compound, space group, case, theory, remark, result, experiment
hexagonal P2RuSc6, "P-62m, No. 189", "(10-10) face, slab thickness = 12.4 Å", HSEsol+SOC, -, theoretical band gap 0.00 eV, -
monoclinic Ge5Si, "C2/m, No. 12", "(110) face, H-terminated 7.6 Å slab", mBEEF, "doubtful: the k-points may have missed a band edge, or a crossing of bands", electron affinity 3.05 eV, -
Ni3In, P63/mmc, "Ta substituting for In, 1 in 6", HSE12, doubtful, net spin moment of the cell 10.73 μB, -
tetragonal Ga2NiRhSr, "I-4m2, No. 119", "(100) face, slab thickness = 6.2 Å", r2SCAN meta-GGA, -, theoretical band gap 0.00 eV, -
triclinic Nb3Rh7, "P-1, No. 2", "neutral N at an interstitial site, 30-atom cell, Nb-rich growth conditions", r²SCAN+D3(BJ)-ATM, doubtful: it includes the strain energy of another functional's geometry, formation energy -0.33 eV, -
NaHClBr, Cm, -, HSE06 hybrid DFT, -, theoretical widest gap near the Fermi level 5.936 eV; theoretical gap between filled and empty levels 5.936 eV, -
tetragonal Nb3Si2, "P4/mbm, No. 127", "Zn-on-Nb substitution (6-fold site), 1 out of 18", HSE06 hybrid DFT, -, substitution energy 2.69 eV, -
monoclinic Al2As5Ga4P, "Pm, No. 6", "neutral missing Ga atom (site 2 of 4), 24-atom cell, chemical potentials of the pure elements", PBEsol+D3, doubtful, formation energy 3.60 eV, -
RhPd3As8, R-3, -, r²SCAN-L, doubtful: it includes the strain energy of another functional's geometry, formation energy -0.33 eV per atom, -
Ca3Mg2In3, Immm, "(010) surface, 7.4 Å film", HSE06 hybrid DFT, -, theoretical band gap 0.00 eV, -
orthorhombic Hf3MgNi6Ti2, "Immm, No. 71", -, BLYP, -, density of states within about 0.4 eV of the Fermi level 0.886 states/eV per atom, -
Ni2Sn3, -, "(0001) film, about 11 Å thick, with Co for the outermost Ni", HSE12, doubtful, work function 3.91 eV, -
orthorhombic In6Rh5, "Immm, No. 71", -, PET-MAD-S 1.6 (machine-learned potential), -, volume 17.7 Å³ per atom, -
rhombohedral Au4CuMg2Sn, "R-3m, No. 166", "(10-10) face, slab thickness = 6.6 Å", HSE06 hybrid DFT, -, work function 4.27 eV, -
tetragonal Ca2Mg3Y, "P4/mmm, No. 123", "(110) face, slab thickness = 5.4 Å", r2SCAN meta-GGA, -, surface energy 0.72 J/m², -
brownmillerite-type Al2Ca2O5, -, "Cd-on-Al substitution (4-fold site), 1 out of 8", PET-OMat-S (machine-learned potential), -, substitution energy 6.37 eV, -
tetragonal Ba2O6SnZr, "I4/mmm, No. 139", "F-on-O substitution, 1 out of 18", HSE06 hybrid DFT, "doubtful: a missing or small moment may come from starting with too little spin, or none", theoretical widest gap near the Fermi level 3.956 eV; theoretical gap between filled and empty levels 0.000 eV; net spin moment of the cell 0.000 μB; largest spin moment on one atom 0.000 μB, "undoped BaZr0.5Sn0.5O3 (alloy, Pm-3m): band gap = 4.2 eV (UV-vis diffuse reflectance at room temperature)"
orthorhombic Co2Mg3Y2, "Cmmm, No. 65", "(100) face, slab thickness = 3.7 Å", HSE06 hybrid DFT, -, density of states within about 0.2 eV of the Fermi level 0.389 states/eV per atom; spin polarisation near the Fermi level 9.58 %; largest spin moment on one atom 1.841 μB, -
monoclinic AgCa5, "C2/m, No. 12", "(100) face, slab thickness = 12.1 Å", vdW-DF2, doubtful: it includes the strain energy of another functional's geometry, surface energy 0.62 J/m², -
triclinic Ge4SeSn4Te7, "P1, No. 1", -, B1WC, -, theoretical widest gap near the Fermi level 0.857 eV; theoretical gap between filled and empty levels 0.857 eV, -
trigonal CN5Ta2W4, "P3m1, No. 156", "neutral missing N atom (site 5 of 5), 48-atom cell, chemical potentials of the pure elements", optB88-vdW, doubtful: it includes the strain energy of another functional's geometry, formation energy 3.79 eV, -
tetragonal CaIrP, "I41md, No. 109", "(100) face, slab thickness = 8.3 Å", vdW-DF2, -, density of states within about 0.2 eV of the Fermi level 0.466 states/eV per atom, -
CsCr5S8, C2/m, "neutral Cr vacancy (site 3 of 3), 28-atom cell, from the pure elements", DFT (PBEsol), not the ground state, formation energy 2.45 eV, -
Cu4O3, I41/amd, -, HSE06 hybrid DFT, -, density of states within about 0.4 eV of the Fermi level 0.000 states/eV per atom; largest spin moment on one atom 0.725 μB, "ordered moment = 0.46 μB (for Cu, on Cu²⁺, the only magnetic site, by neutron diffraction, on a natural single crystal)"